DFT results

Ca3Cu6Ga5 in Immm
functional: r2SCAN
average volume per atom: 16.9 Å³ per atom

CrV2Cl6 in P-1
functional: r2SCAN+U+rVV10
average volume per atom: 21.9 Å³ per atom

K3BiPu2Te6 in C2/m
functional: r2SCAN+rVV10
average volume per atom: 36.6 Å³ per atom

VFe4AlSi2 in R-3m
functional: r2SCAN
average volume per atom: 10.7 Å³ per atom

CaY2Ge4O12 in Cmme
functional: r2SCAN
average volume per atom: 13.4 Å³ per atom

Tl2TiI2Br4 in I4/mmm
functional: r2SCAN+rVV10
average volume per atom: 32.3 Å³ per atom

Ba3SrGe2O8 in P-3m1
functional: r2SCAN
average volume per atom: 16.9 Å³ per atom

Au6Zn in P4/mmm
functional: r2SCAN
average volume per atom: 18.4 Å³ per atom

SrRuIrAs2 in I-4m2
functional: r2SCAN
average volume per atom: 20.2 Å³ per atom

Sc3TiFe8 in R3m
functional: r2SCAN
average volume per atom: 14.3 Å³ per atom

MgIn2Bi in P4/mmm
functional: r2SCAN+rVV10
average volume per atom: 26.2 Å³ per atom

La3Ni2Ga3 in P-62m
functional: r2SCAN
average volume per atom: 22.3 Å³ per atom

MnPS in P21/c
functional: r2SCAN
average volume per atom: 14.9 Å³ per atom

Rb2MnBr4 in P21/m
functional: r2SCAN+U+rVV10
average volume per atom: 35.3 Å³ per atom

Mg5Ag4Zn in P4/mmm
functional: r2SCAN
average volume per atom: 17.9 Å³ per atom

YPbH in P-6m2
functional: r2SCAN
average volume per atom: 20.2 Å³ per atom

PbYInCl6 in P-31c
functional: r2SCAN+rVV10
average volume per atom: 32.0 Å³ per atom

TlHgScBr6 in P312
functional: r2SCAN+rVV10
average volume per atom: 33.4 Å³ per atom

La3FeAu in C2/m
functional: r2SCAN
average volume per atom: 28.9 Å³ per atom

Ag2PdCr2S6 in C2/m
functional: r2SCAN
average volume per atom: 20.4 Å³ per atom

Mn2Si2O7 in Cmcm
functional: r2SCAN+U
average volume per atom: 12.1 Å³ per atom

SrPt3Ge2 in C2/m
functional: r2SCAN
average volume per atom: 19.2 Å³ per atom

In2USnTe4 in P2/m
functional: r2SCAN+rVV10
average volume per atom: 33.2 Å³ per atom

TiRh4 in I4/m
functional: r2SCAN
average volume per atom: 14.0 Å³ per atom

K2ReBr6 in C2/m
functional: r2SCAN+rVV10
average volume per atom: 30.4 Å³ per atom
measured: K2ReBr6 (Fm-3m): volume = 31.65 Å³/atom (diffraction)

Ni8GaAs2 in C2/m
functional: r2SCAN
average volume per atom: 11.6 Å³ per atom

Sr4SbTe2Br in I4/mmm
functional: r2SCAN+rVV10
average volume per atom: 36.4 Å³ per atom

AgPuF5 in C2/c
functional: r2SCAN
average volume per atom: 14.3 Å³ per atom

CsCu2PtCl8 in R-3
functional: r2SCAN+U+rVV10
average volume per atom: 24.5 Å³ per atom

Na2NdAcTe4 in P2/m
functional: r2SCAN+rVV10
average volume per atom: 34.6 Å³ per atom

BaAgInBi2 in I-4m2
functional: r2SCAN+rVV10
average volume per atom: 31.3 Å³ per atom

CaY2As2 in P4/mbm
functional: r2SCAN
average volume per atom: 24.5 Å³ per atom